Computed values

Calculations on the (100) surface of CsPbBr3 (space group I4/mcm) (7.9 Å film) with DFT-PBE (remark: doubtful: it includes the strain energy of another functional's geometry) yield a surface energy of 0.11 J/m².
Calculations on the (11-20) surface of Na2ClBr (space group R-3m) (10.4 Å film) with MS2 (remark: doubtful: it includes the strain energy of another functional's geometry) yield a surface energy of 0.33 J/m².
In experiments on the (110) surface of GaP (F-43m), the ionisation energy is 6.01 eV ((110) face). Calculations on the (110) surface of zinc-blende GaP (space group F-43m) (7.8 Å film) with PBE+D3 yield an ionization potential of 5.22 eV.
With DFT-PBE, we obtain for the (100) surface of Si2CN4 (space group Aea2) (13.8 Å film) an electron affinity of 2.84 eV.
Experiment gives BiSbSe2Te (alloy, R-3m) a highest zone-centre phonon of 186.6 cm⁻¹ (5 K, Raman). Calculations on BiSbSe2Te (space group P2/m, monoclinic) with DFT (LDA) (remark: without LO-TO splitting) yield a highest zone-center phonon frequency of 180 cm⁻¹.
With DFT-PBE, we obtain for ordered Si0.5Ge0.25Sn0.25 (space group Pmm2, orthorhombic) (under -2.4% of biaxial strain in the (001) plane ({001} on the underlying tetragonal axes)) a calculated gap between filled and empty levels of 0.000 eV.
With PBE+D4, we obtain for As substituting for P (site 3 of 6) in In5AlP6 (space group Pm) (1 in 12) (remark: doubtful: it includes the strain energy of another functional's geometry) a substitution energy of 0.13 eV.
When InGaZnO4 (R-3m) is measured, the band gap is 3.5 eV (single crystal). With HSE06@PBE, we obtain for InGaZnO4 (space group R3m, rhombohedral) a calculated widest gap near the Fermi level of 3.069 eV and a calculated gap between filled and empty levels of 3.069 eV.
With DFT (LDA), we obtain for the (010) surface of In4AlP3As2 (space group Cm) (8.3 Å film) (remark: doubtful: it includes the strain energy of another functional's geometry) a surface energy of 0.76 J/m².
Calculations on a (001)-oriented TaNb2C3 surface (space group I4/mmm, tetragonal) (13.5 Å film) with DFT-PBEsol yield a density of states within about 0.2 eV of the Fermi level of 0.321 states/eV per atom.
With DFT-PBEsol, we obtain for a (11-20)-oriented ordered GaP0.5As0.5 surface (space group P3m1, trigonal) (3.9 Å film) an ionization potential of 5.66 eV.
With DFT-PBEsol, we obtain for a (100)-oriented PNbS4 surface (space group I-4, tetragonal) (11.3 Å film) (remark: doubtful: the cells may differ in a second way, such as a distortion that only some of them made, so their differences needn't come from the stated change) a mean distance to the nearest neighbour of 2.117 Å, a distance between the film's outermost nuclei of 14.05 Å and a shortest distance between two atoms of 1.922 Å.
Calculations on In substituting for Bi (site 1 of 2) in PtBiSb (space group R3) (12.5% In) with r²SCAN+rVV10 yield a density of states within about 0.4 eV of the Fermi level of 0.329 states/eV per atom.
Calculations on a sheet of HfPtS2Se2 (space group Pm) (2 layers) with HSE06@PBE yield a calculated band gap of 0.97 eV.
Calculations on ordered Si0.625Ge0.375 (space group P-43m, cubic) with DFT (LDA) (remark: doubtful: it includes the strain energy of another functional's geometry) yield an energy of mixing from Ge and Si in the Fd-3m structure of 15.05 meV/atom.
With PBE+D3(BJ), we obtain for a (010)-oriented BeZn2S2Te surface (space group Imm2, orthorhombic) (7.8 Å film) an electron affinity of 3.26 eV.